First-principles data

Ti3Pd4 [I4/mmm] | PET-OMAD-S (machine-learned potential) | V/N 15.1 Å³/atom
ordered Ge0.625Si0.375 [Pm, No. 6] | TM | computed largest energy gap near the Fermi level 0.310 eV | computed energy separation between the highest filled and lowest empty states 0.310 eV
BaPbOsO6 [P312], neutral H interstitial, 27-atom cell, from the pure elements | r2SCAN meta-GGA (remark: doubtful: it includes the strain energy of another functional's geometry) | ΔE_f -1.06 eV
SrHfB2C2 [P-3m1, No. 164], O_{C}, 1 out of 8 | r2SCAN meta-GGA | electronic density of states near the Fermi level (within about 0.4 eV) 0.204 states/eV per atom
GeAsSe [C2/m, No. 12], 2D form, 2 layers thick | HISS | computed bandgap 1.51 eV
VPd2NiGe2 [P21/m, No. 11] | r2SCAN meta-GGA | computed bandgap 0.00 eV
NbPtGe (001) surface [Pnma, No. 62], 11.2 Å slab | GGA-PBEsol | computed bandgap 0.00 eV; vs lab value: bulk NbPtGe (Pnma): band gap 0 eV (metallic, no gap)
Cd3Zn2S2Te3 [Imm2, No. 44] | PET-OMAD-S (machine-learned potential) | lowest optical phonon frequency at Γ (imaginary shown as negative) 28.24 cm-1
rock-salt InP, Pt_{In}, 1 out of 16 | r2SCAN meta-GGA | electronic density of states near the Fermi level (within about 0.4 eV) 0.402 states/eV per atom
CaZrSiGeO7 [P1, No. 1] | HSE06 hybrid DFT | computed bandgap 6.41 eV
Cr4InAlC2 [P-6m2, No. 187] | GGA-PBEsol | electronic density of states near the Fermi level (within about 0.4 eV) 0.927 states/eV per atom
Cu2HfSe3 [P-1], Cl substituting for Se (next to 3 Cu and 3 Hf), 1 in 12 | r2SCAN meta-GGA | energy of substitution 0.87 eV
MgZn2CrN4 [Pmn21, No. 31], Cd_{Zn}, 1 out of 8 | HSE06 hybrid DFT | computed largest energy gap near the Fermi level 2.180 eV | computed energy separation between the highest filled and lowest empty states 2.180 eV
Sr3MgO [Pm-3m, No. 221], F_{O}, 1 out of 8 | HSE06 hybrid DFT | electronic density of states near the Fermi level (within about 0.4 eV) 0.523 states/eV per atom
Cu2HgSnTe4 [I-42m, No. 121], substitutional vanadium on the Sn site, 1 out of 4 | r2SCAN meta-GGA | lattice parameter along the a axis 6.204 Å | c lattice constant 12.39 Å | average distance from the impurity site to the 4 nearest atoms 2.645 Å | relative change in mean atomic volume -1.593 %
SrSbAsO6 [P312], (11-20) surface, 7.7 Å film | HSEsol | computed bandgap 4.02 eV